Simulation summary

[r²SCAN] BaPdSbO6 [P312], (11-20) surface, 5.3 Å film: work function = 6.8 eV
[PBEsol+DMFT] TiAgAl2 intermetallic [P4/mmm], V_Ti⁰ center, 32-atom cell: largest lasting moment of a d shell in the paramagnet = 0.308 μB, largest instantaneous moment of a d shell = 1.660 μB
[CHGNet 0.3.0 (machine-learned potential)] HoPO4 [I41/amd]: volume = 12 Å³/atom; vs experimental value: volume = 11.86 Å³/atom (diffraction)
[r2SCAN+D3(BJ)] magnesium lanthanum titanium oxide MgLa2TiO6 [C2/m], N_O center (5-fold site), 1 in 18: net spin moment of the cell = 1 μB, largest spin moment on one atom = 0.656 μB